| formula | space group | system | expt. | functional | remark | CBM effective mass [m_0] |
|---|---|---|---|---|---|---|
| wurtzite InP | P63mc, hexagonal | - | InP (P63mc): electron mass 0.078 m_e (nanostructure, along c, magneto-photoluminescence up to 29 T) | DFT (LDA) | - | 0.05 |
| Ga2PBr | P-6m2 | - | - | DFT (LDA) | - | 0.70 |
| Pb4SSeTe2 | C2/m | - | - | DFT (LDA) | doubtful: the gap is so narrow that the bands may be inverted | 0.10 |
| Cd2CaP2 | P-3m1, trigonal | +2% equibiaxial strain in (0001) | - | GLLB-SC | - | 0.21 |